Simulation summary

With GGA-PBEsol, we obtain for VFeNi6 intermetallic (Fm-3m) a maximum site-projected spin moment of 3.034 μ_B.
With GGA-PBEsol, we obtain for the cobalt fluoride CoF3 (Pm-3m) a maximum site-projected spin moment of 2.753 μ_B. Experiment gives CoF3 (rhombohedral VF3 type, R-3c) an ordered moment of 4.4 μB (for Co, neutron diffraction).
Calculations on the lanthanum chromium oxide LaCr7O12 (C2/m) with PBE+U yield a maximum site-projected spin moment of 3.060 μ_B.
Calculations on the cobalt tin silicide CoSn2Si (Cmce) with GGA-PBE yield a maximum site-projected spin moment of 0.000 μ_B.
Calculations on Li4MnSb2 (I4/mcm) with GGA-PBE yield a maximum site-projected spin moment of 3.580 μ_B.
Calculations on the cesium iridium chloride Cs2IrCl6 (Fm-3m) with HSE yield a maximum site-projected spin moment of 0.617 μ_B.
Calculations on hexagonal Gd2O3 (P-3m1) with PBE0 yield a maximum site-projected spin moment of 6.843 μ_B.
With LDA, we obtain for HfTi2VO8 (Cmmm) (-1.6% biaxial strain in the (010) plane) a maximum site-projected spin moment of 0.788 μ_B, a strain energy per atom of 11.95 meV per atom and an average in-plane normal stress (+ tensile, − compressive) of -11.48 GPa.
Calculations on the sodium nickel oxide NaNiO2 (P-1) with r2SCANh yield a maximum site-projected spin moment of 0.906 μ_B. Experimentally, NaNiO2 (monoclinic Jahn-Teller distorted layered structure, C2/m) has an ordered moment of 1 μB (powder, for Ni, neutron diffraction).
With PBE+U, we obtain for MnNi4GeO8 (F-43m) a maximum site-projected spin moment of 3.750 μ_B.
With GGA-PBEsol, we obtain for ordered Hf0.25Zr0.25Ti0.5Se2 (Pmm2) a maximum site-projected spin moment of 0.400 μ_B.
Calculations on the titanium niobium oxide TiNbO4 (P-421m) with GGA-PBEsol yield a maximum site-projected spin moment of 0.001 μ_B.